{"compound": "cesium thallium trichloride", "space_group": "Fm3̄m", "system": "under biaxial strain of -3% in the (001) plane, other dimensions fixed", "method": "r²SCAN", "hole conductivity effective mass (directional harmonic mean) [m_e]": 0.538, "strain energy per atom [meV atom⁻¹]": 12.49, "half-trace of the in-plane stress tensor (compression negative) [GPa]": -1.917}
{"compound": "Mn₃S₄", "space_group": "Fd3̄m", "method": "r²SCAN", "remark": "not the ground state", "calculated bandgap energy [eV]": 0.00}
{"compound": "ZnAg₃", "space_group": "Pm3̄m", "method": "WC", "remark": "without LO-TO splitting", "ω_max(Γ) [1/cm]": 198}
{"compound": "InGaSSe", "space_group": "P-6m2", "system": "-3% uniaxial strain along [0001]", "method": "HSE06@PBE", "calculated bandgap energy [eV]": 1.10}
{"compound": "InAlSc₂Y₂N₆", "space_group": "P2/m", "system": "under biaxial strain of -1.5% in the (001) plane", "method": "r²SCAN", "CBM effective mass [m_e]": 0.40}
{"compound": "ZrPtS4", "system": "sheet, -1% uniaxial strain in its plane, at right angles to a shortest lattice vector", "method": "SevenNet-0 (machine-learned potential)", "lowest zone-centre optic mode frequency (negative when imaginary) [1/cm]": 41.15}
{"compound": "SbBN₂", "space_group": "P3m1", "method": "PET-OMAD-S (machine-learned potential)", "lowest zone-centre optic mode frequency (negative when imaginary) [1/cm]": 169.6}
{"compound": "Hf2WTiO8", "space_group": "C2/m", "system": "+1.6% biaxial strain in the (010) plane", "method": "PBE", "calculated bandgap energy [eV]": 0.00}
{"compound": "monoclinic AlGaO₃", "space_group": "C2/m", "system": "under biaxial strain of +1.5% in the (001) plane, other dimensions fixed", "method": "PBEsol+D3(BJ)", "calculated lowest direct bandgap [eV]": 3.067, "measured": "AlGaO3 (alloy, R-3c): band gap = 6.45 eV (film, XPS energy-loss onset)"}
{"compound": "FeCo", "space_group": "Pm3̄m", "method": "PBEsol", "net magnetic moment μ [μ_B/atom]": 2.21, "measured": "saturation moment per atom = 2.35 μB (CuZn type, 0 K, ordered state)"}
{"compound": "GeSi₂O₆", "space_group": "C222", "system": "under biaxial strain of +1.6% in the (010) plane", "method": "PBEsol", "strain energy per atom [meV atom⁻¹]": 3.870, "half-trace of the in-plane stress tensor (compression negative) [GPa]": 2.715}
{"compound": "nickel(II) sulfide", "space_group": "Cmc2₁", "system": "fixed MnS cell", "method": "PBE", "mean nearest-neighbour distance [Å]": 2.365, "mean Ni-site bond distance (CN = 4) [Å]": 2.378}
{"compound": "magnesium tin nitride", "space_group": "I4̄2d", "method": "PBEsol", "atomic volume [Å^3/atom]": 14.3}
{"compound": "zirconium silicate", "space_group": "F4̄3m", "method": "r²SCAN", "arithmetic mean of the Voigt and Reuss shear moduli [GPa]": 20.93, "VRH Young's modulus [GPa]": 59.05, "elastic stiffness constant C11 [GPa]": 128.9, "elastic stiffness constant C12 [GPa]": 101.2, "elastic stiffness constant C44 [GPa]": 27.62, "measured": "ZrSiO4 (I41/amd): shear modulus = 109.3 GPa (single crystal, 295 K, Voigt-Reuss-Hill average of measured adiabatic elastic constants); ZrSiO4 (zircon, I41/amd): Young's modulus = 165 GPa (ceramic, 298 K)"}
{"compound": "rock-salt hafnium nitride", "method": "PBE", "density of electronic states g(E) within roughly 0.2 eV on either side of the Fermi level [states/eV per atom]": 0.302, "average vF [10⁵ m/s]": 10.97}
{"compound": "ReAg", "space_group": "Cmmm", "method": "PET-OMat-S (machine-learned potential)", "lowest zone-centre optic mode frequency (negative when imaginary) [1/cm]": -42.24}
{"compound": "3C-silicon carbide", "space_group": "F4̄3m", "system": "under biaxial strain of -0.5% in the (111) plane", "method": "PET-OMat-S (machine-learned potential)", "lowest zone-centre optic mode frequency (negative when imaginary) [1/cm]": 783.2}
{"compound": "NbTaCs₂O₆", "space_group": "P4/mmm", "method": "RPBE", "elastic stiffness constant C33 [GPa]": 296.8, "elastic stiffness constant C44 [GPa]": 108.7, "ν (Hill average)": 0.210, "longitudinal wave speed cL in a polycrystal [km s⁻¹]": 6.371, "polycrystalline transverse sound velocity [km s⁻¹]": 3.858, "Debye temperature (elastic) [K]": 520.6}
{"compound": "cadmium telluride", "system": "uniaxial [001] strain of +1.6%", "method": "r²SCAN", "atomic volume [Å^3/atom]": 35.4, "measured": "unstrained CdTe (F-43m): volume = 34.01 Å³/atom (diffraction)"}
{"compound": "ZnAgMn₆N₂", "space_group": "P4/mmm", "method": "RPBE", "net magnetic moment μ [μ_B/atom]": 1.07}
{"compound": "strontium hafnate", "space_group": "Cmcm", "system": "uniaxial [100] strain of -0.5%", "method": "PBE", "calculated lowest direct bandgap [eV]": 3.976, "measured": "SrHfO3 (Pnma): band gap = 6.1 eV (film, spectroscopic ellipsometry)"}
{"compound": "Al₂RuWTi", "space_group": "I4mm", "system": "uniaxial [100] strain of -1%", "method": "MACE-MPA-0 (machine-learned potential)", "strain energy per atom [meV atom⁻¹]": 0.893, "uniaxial tensile stress (negative in compression) [GPa]": -1.913}
{"compound": "Ta₂Y₂CaO₉", "space_group": "I4/mmm", "system": "P = 4 GPa", "method": "r²SCAN", "atomic volume [Å^3/atom]": 12.9}
{"compound": "Zr₄HfO₁₀", "space_group": "I4/m", "system": "under biaxial strain of +0.75% in the (001) plane", "method": "PBEsol", "hole conductivity effective mass (directional harmonic mean) [m_e]": 0.695, "strain energy per atom [meV atom⁻¹]": 2.097, "half-trace of the in-plane stress tensor (compression negative) [GPa]": 4.558}